Simulation summary

According to r2SCAN meta-GGA, Ca3Au7Sn4 (Imm2) has a calculated bandgap energy of 0.00 eV.

At the HSE06 hybrid DFT level, Cs2RbAsO4 (Imm2) shows a calculated bandgap energy of 4.74 eV.

At the r2SCAN meta-GGA level, BiNbO4 (bismuth niobate) (I4_1/a) shows an average Bader charge of Bi of 2.11 e, an average Bader charge of Nb of 2.76 e and an average Bader charge of O of -1.22 e.

According to r2SCAN meta-GGA, Cu2ZnSiTe2Se2 (Fmm2) has a single-crystal elastic constant C11 of 103 GPa, a single-crystal elastic constant C12 of 28.9 GPa, a single-crystal elastic constant C13 of 50.7 GPa, a single-crystal elastic constant C22 of 114 GPa, a single-crystal elastic constant C23 of 49.9 GPa and a single-crystal elastic constant C33 of 86.8 GPa.

At the HSE06 hybrid DFT level, SrNiPdAs2 (I4/mmm) shows a calculated bandgap energy of 0.00 eV.

According to r²SCAN+rVV10, Sr3RhSb2 (Pnma) has a Sr 4d partial density of states at the Fermi level per eV per Sr atom of 0.17, a Rh 4d partial density of states at the Fermi level per eV per Rh atom of 0.95, a Sb 5s partial density of states at the Fermi level per eV per Sb atom of 0.014 and a Sb 5p partial density of states at the Fermi level per eV per Sb atom of 0.37.

According to r2SCAN meta-GGA, RaCa2In6O12 (P-6) has an energy above the convex hull of 0.0 meV per atom, an E_coh of 4.79 eV/atom, a ρ_calc of 7.06 g/cc and an energy of formation including the spin-orbit interaction of -2.212 eV/atom.

At the r²SCAN+rVV10 level, C11H10F2O2 (P-1) shows a formation energy from the elements of -0.38 eV/atom.

At the r2SCAN meta-GGA level, K2Cu3Zn(PO4)3F (P2_1/m) shows a volume of 12.6 A^3/atom. In experiments on K2Cu3Zn(PO4)3F (P21/m), the volume is 12.63 Å³/atom (293 K, diffraction).

At the r2SCAN meta-GGA level, Ni5Pt7 (C2) shows an unscreened plasma frequency of 4.26 eV, an rms band velocity at the Fermi level of 3.00 ×10⁵ m/s, a λ × ρ_0 of 10.5 ×10⁻¹⁶ Ω m², an ω_p,min of 3.93 eV, a maximum plasma energy ħω_p of 4.42 eV and an electrical resistivity times electron mean free path (ρ·λ) for transport along the best axis of 9.57 ×10⁻¹⁶ Ω m².

According to r²SCAN+U, Rb2KVF6 (C2/m) has a fluorine 2p occupation number per atom of 5.7 and a barycentre of the filled part of the F 2p band referenced to the valence band edge E_v of -4.55 eV.

According to r2SCAN meta-GGA, La2YMgCo (P4/mmm) has a net spin moment of 0.00 μB/atom.

According to r2SCAN meta-GGA, Co7Sn8 (P2/m) has a closest Co–Sn contact distance of 2.50 Å and a Co–Co nearest-neighbor distance of 2.51 Å.

According to r2SCAN meta-GGA, Mg5PdAu4 (P4/mmm) has an average Bader charge of Mg of 1.61 e, an average Bader charge of Pd of -1.62 e and an average Bader charge of Au of -1.61 e.

According to r2SCAN meta-GGA, ScZrAu2Ga2 (P-6m2) has a compression modulus of 122 GPa.

According to r2SCAN meta-GGA, Sr4Pt2Ag (R-3m) has a calculated bandgap energy of 0.00 eV.

According to r2SCAN meta-GGA, MoCrP2 (P6_3/mmc) has a mean Bader atomic volume of molybdenum of 13.7 Å^3, a mean Bader atomic volume of chromium of 9.9 Å^3 and a mean Bader atomic volume of phosphorus of 16.9 Å^3.

According to r2SCAN meta-GGA, Ac3PtO6 (P2/m) has an oxygen 2p occupation number per atom of 4.7 and a barycentre of the filled part of the O 2p band referenced to the valence band edge E_v of -2.43 eV.

At the r2SCAN meta-GGA level, Y2Zn7Al (P-4m2) shows a single-crystal elastic constant C11 of 122 GPa, a single-crystal elastic constant C12 of 57.4 GPa, a single-crystal elastic constant C13 of 75.1 GPa, a single-crystal elastic constant C33 of 114 GPa, a single-crystal elastic constant C44 of 52.1 GPa and a single-crystal elastic constant C66 of 45.1 GPa.

At the r²SCAN+rVV10 level, C8H6S2 (P21/c) shows a calculated E_g^dir of 2.72 eV.

At the r2SCAN meta-GGA level, CuScSeS (C2/m) shows a single-crystal elastic constant C46 of -8.3 GPa.

According to r2SCAN meta-GGA, Pd2AuGa (P4/mmm) (remark: metallic, and in good metals electrons carry most of the heat) has a B/G ratio of 3.78, a longitudinal wave velocity of 4.13 km/s, a speed of sound (transverse waves) of 1.83 km/s, a mean sound velocity v_m of 2.06 km/s, a Debye temp. of 247 K and a minimal lattice thermal conductivity (k_min) of 0.70 W m⁻¹ K⁻¹.

At the r2SCAN meta-GGA level, ErCdGa (P-62m) shows a real part ε_1 of the complex permittivity for 633 nm light of 4.6 and an imaginary relative permittivity (2nk) at 633 nm of 26.

According to r²SCAN shifted to the HSE06 gap, MgZr(SO4)3 (R3c) has a long-wavelength refractive index of 1.59, an optical dielectric constant of 2.54, a n(589 nm) of 1.61, an optical birefringence (λ → ∞) of 0.006, a Δn(589 nm) of 0.007 and an Abbe coefficient of 50.